Computed values

rev-vdW-DF2 run on monoclinic WTi3S7Te (#6) finished: mean density of states in a window of roughly ±0.4 eV centred on E_F = 0.584 states/eV per atom
HSEsol run on triclinic C2H6N10S2 (#2) finished: calculated E_g^dir = 3.425 eV
AM05 run on monoclinic CsVSe2 (#15), nonmagnetic calculation finished: mean density of states in a window of roughly ±0.4 eV centred on E_F = 0.681 states/eV per atom
DFT-r2SCAN run on orthorhombic YAuOS (#67), biaxially strained by -1% in the (001) plane finished: V/N = 17.5 Å^3/atom
DFT-r2SCAN run on tetragonal barium molybdate(VI), +3% uniaxial strain parallel to [100] finished: V/N = 16.9 Å^3/atom; vs experiment: unstrained BaMoO4 (I41/a): volume 16.67 Å³/atom (298 K, diffraction)
PET-OMAD-S (machine-learned potential) run on orthorhombic PbCd2STe2 (#44), biaxially strained by +1% in the (001) plane finished: strain energy per atom = 0.563 meV/atom, mean in-plane normal stress in the tension-positive convention = 0.263 GPa
MS-B86bl run on FeCo3Ni4 (Immm) finished: magnetic moment = 1.33 Bohr magnetons per atom
EAM (force field) run on monoclinic Ni2Cu5 (#15) finished: bulk modulus K = 136 GPa